Simulation summary

We ran r²SCAN+D3(BJ) on 2H-WSSe (P63mc) and found that its V/N is 19.2 A^3/atom.
When the hafnium nickel silicide HfNiSi2 (Pmn21) is calculated with PET-OMat-S (machine-learned potential), the V/N is 14.2 A^3/atom.
We ran PW91 on SnZrGeSi3N8 (Pm) and found that its V/N is 12.8 A^3/atom.
We ran optB88-vdW on romarchite (tin monoxide) and found that its V/N is 18.9 A^3/atom. When SnO (P4/nmm) is measured, the volume is 18.13 Å³/atom (296 K, diffraction).
We ran PET-MAD-S 1.6+D3(BJ) (machine-learned potential) on rutile germania and found that its V/N is 9.2 A^3/atom. In the lab, it shows a volume of 9.21 Å³/atom (diffraction).
We ran bond-order (force field) on wurtzite CdSe (P63mc) and found that its V/N is 27.6 A^3/atom. In experiments on CdSe (P63mc), the volume is 28.05 Å³/atom (diffraction).
When ordered CdSe0.5Te0.5 (P3m1) is calculated with PBE, the V/N is 33.1 A^3/atom.
We ran SevenNet-0 (machine-learned potential) on intermetallic NbMo2 (P-3m1) and found that its V/N is 16.7 A^3/atom.
We ran AM05 on delta-hafnium nitride and found that its V/N is 11.3 A^3/atom. As measured, it has a volume of 11.53 Å³/atom (diffraction).
We ran PBEsol on the platinum nickel germanide PtNiGe2 (Pmn21) and found that its V/N is 14.8 A^3/atom.
When ordered AsSbSe1.25S0.25Te1.5 (P-1) is calculated with PET-OMat-S+D3(BJ) (machine-learned potential), the V/N is 26.7 A^3/atom.
When ordered Cs0.5Rb0.5 (P4/mmm) is calculated with PBE, the V/N is 103.1 A^3/atom.
When HfGe2SiO8 (Pmmm) is calculated with PBEsol, the V/N is 9.9 A^3/atom.
When ordered In0.6Ga0.4 (I4/mmm) is calculated with PET-OMat-S (machine-learned potential), the V/N is 24.5 A^3/atom.
When ordered SnSe0.5S1.5 (R-3m) is calculated with PET-OMAD-S (machine-learned potential), the V/N is 23.7 A^3/atom.
When SrHBr (P4/nmm) is calculated with WC, the V/N is 21.0 A^3/atom. In the lab, SrHBr (P4/nmm) shows a volume of 21.99 Å³/atom (diffraction).
We ran PBEsol on Mn2Sb (P4/nmm) (remark: not the ground state) and found that its V/N is 15.5 A^3/atom. Experiment gives Mn2Sb (P4/nmm) a volume of 18.17 Å³/atom (diffraction).
We ran PET-MAD-S 1.6 (machine-learned potential) on NbC (I4/mmm) and found that its V/N is 11.4 A^3/atom. In the lab, NbC (Fm-3m) shows a volume of 11.16 Å³/atom (diffraction).
When ordered CdSe0.25S0.75 (P-43m) is calculated with PBEsol, the V/N is 25.6 A^3/atom.
We ran SevenNet-0+D3(BJ) (machine-learned potential) on LiNbO3-type lithium tantalate and found that its V/N is 10.6 A^3/atom. Measurements on it find a volume of 10.56 Å³/atom (diffraction).
We ran PET-OMat-S (machine-learned potential) on hexagonal vanadium disilicide and found that its V/N is 12.8 A^3/atom. Experimentally, it has a volume of 12.82 Å³/atom (diffraction).
We ran PBE on the gadolinium lutetium oxide GdLuO3 (Pnma) and found that its V/N is 14.1 A^3/atom.
We ran MACE-MPA-0 (machine-learned potential) on ordered Ga2AsBr0.5Cl0.5 (Pm) (remark: doubtful: it relaxed to a cell whose proportions differ from the given one's by over 8%) and found that its V/N is 29.9 A^3/atom.
When WNbS2Te2 (Cm) is calculated with r²SCAN+D3(BJ), the V/N is 21.9 A^3/atom.